First-principles data

Mg₂STe (No. 122), at 1 GPa by r²SCAN => relative volume change -1.978 %
Ca₂AgAs (No. 225) by GGA-PBEsol => frequency of the lowest Γ-point optical mode (negative values denote imaginary frequencies) 74.04 1/cm
Be₂Zn₃S₄Se (No. 119) by r²SCAN (remark: without LO-TO splitting) => highest phonon wavenumber at q = 0 (without LO–TO splitting) 593 1/cm
yttrium selenide fluoride (No. 129) by r²SCAN => conduction-band effective mass 0.72 m0
In₂Si₂S₃O₃ (No. 1), +2% uniaxial strain parallel to [001] by r²SCAN => frequency of the lowest Γ-point optical mode (negative values denote imaginary frequencies) 62.82 1/cm
half-Heusler ScAuSn (No. 216), at 8 GPa by HSE => lattice constant a 6.317 Å, mass per unit volume 9.503 g/cm^3, mean NN distance 2.735 Å, shortest bond length from Sn to its first coordination sphere 2.735 Å, longest Sn bond length in the first coordination shell 2.735 Å, relative volume change -6.533 %; vs expt.: ScAuSn (F-43m) at ambient pressure: a = 6.419 Å (diffraction)
YCuOTe (P4/nmm) by GGA-PBEsol => conduction-band effective mass 1.13 m0
beryllium monoxide (No. 87), (001) in-plane biaxial strain of +4.5%, no out-of-plane cell relaxation by r²SCAN => total energy per atom referenced to zero strain 39.00 meV/atom, average in-plane normal stress (+ tensile, − compressive) 16.05 GPa
NaZrPO5 (C2/c) by GGA-PBEsol => formation enthalpy -2.77 eV per atom
K₂AcScSe₄ (No. 10) by HSE => calculated energy band gap 2.65 eV
TlLiMg3O4 (Cm) by GGA-PBEsol (remark: without LO-TO splitting) => highest phonon wavenumber at q = 0 (without LO–TO splitting) 616 1/cm
CsCd₄P₃ (No. 123) by TASK => conduction-band effective mass 0.26 m0
CaMnSi₂O₆ (No. 148), -3% uniaxial strain parallel to [11-20] by r²SCAN+rVV10 => V/N 12.4 A^3/atom; vs expt.: unstrained CaMnSi2O6 (C2/c): volume 11.48 Å³/atom (diffraction)
MgAg2GeS4 (I-42m) by DFT-LDA => frequency of the lowest Γ-point optical mode (negative values denote imaginary frequencies) 41.50 1/cm
Ta₂W₂Ir (No. 139) by HSE => formation enthalpy -0.27 eV per atom
Ca₂Zn₃O₅ (No. 166) by GGA-PBEsol => bulk modulus K 151 GPa